Calculated properties

compound  space group  case  method  remark  result  experimental value
tetragonal CaFe2PAs  I4mm  (100)-oriented surface, 3.8 Å film  LDA  doubtful  mean NN distance 2.298 angstrom; slab thickness d between the centres of the outermost atoms 2.611 angstrom; shortest interatomic contact 2.141 angstrom  -
trigonal aluminum oxide Al2O3  P3121  (0001)-oriented surface, 11.0 Å film  PBEsol  -  mean NN distance 1.717 angstrom; slab thickness d between the centres of the outermost atoms 9.544 angstrom; shortest interatomic contact 1.669 angstrom  -
monoclinic In3PAsSb  Cm  -  r2SCAN  -  V/N 30 Å³/atom  -
Rb2K2AlGa3H16  Fmmm  -  PBEsol  -  formation energy per atom -0.1 eV atom⁻¹  -
stishovite (SiO2)  P42/mnm  neutral interstitial O, under -3.6% of biaxial strain in the (001) plane, 24-atom cell  HSE06@PBE  -  calculated largest energy gap near the Fermi level 7.816 eV; calculated energy separation between the highest filled and lowest empty states 7.816 eV  undoped SiO2 (P42/mnm): optical gap 8.75 eV (single crystal, 290 K, optical absorption threshold)
orthorhombic indium iodide InI  Cmcm  -  HSE06  -  calculated minimum direct band gap 1.373 eV  -
monoclinic Ru-Co compound RuCo6  C2/m  -  PET-OMat-S (machine-learned potential)  -  bulk modulus B 155 GPa  -
trigonal zirconium titanium nitride ZrTi2N3  P-3m1  (10-10)-oriented surface, 8.0 Å film  rev-vdW-DF2  -  electron work function 4.2 eV  -
In3GaSe3S3  P1  -  r2SCAN  doubtful: it includes the strain energy of another functional's geometry  E_mix (ref. In3GaS6 and In3GaSe6, both R3) 7.684 meV per atom  -
trigonal Ta-Co-Mo compound TaCoMo  P3m1  -  PBEsol  -  D(E) averaged from about 0.4 eV below to about 0.4 eV above EF 1.080 states/eV per atom; spin polarisation near the Fermi level -6.84 %; largest atomic spin magnetic moment 1.674 μ_B  -
orthorhombic gallium aluminum nitride Ga2AlN3  Immm  (010)-oriented surface, 8.3 Å film  PBE0@PBE  -  electron affinity 2.8 eV  -
orthorhombic Al2GaP2As  Imm2  (010)-oriented surface, 3.9 Å film  PBE  -  electron affinity 3.7 eV  -
hexagonal iron germanide Fe3Ge2  P-6m2  -  r2SCAN  -  D(E) averaged from about 0.2 eV below to about 0.2 eV above EF 0.535 states/eV per atom; spin polarisation near the Fermi level -33.75 %; largest atomic spin magnetic moment 2.544 μ_B  -
trigonal yttrium titanium cadmium silicide Y3TiCd5Si6  P31m  -  PBEsol  -  D(E) averaged from about 0.4 eV below to about 0.4 eV above EF 0.339 states/eV per atom; E_mix (ref. YTi2Si2 and YCd2Si2, both P-3m1) -22.14 meV per atom  -
SnSe2  -  sheet  PBE0@PBE  -  electron affinity 4.8 eV  -
CuInSSe  R3m  (11-20) surface, 6.0 Å film  PET-OMAD-S (machine-learned potential)  -  surface formation energy 0.4 J/m²  -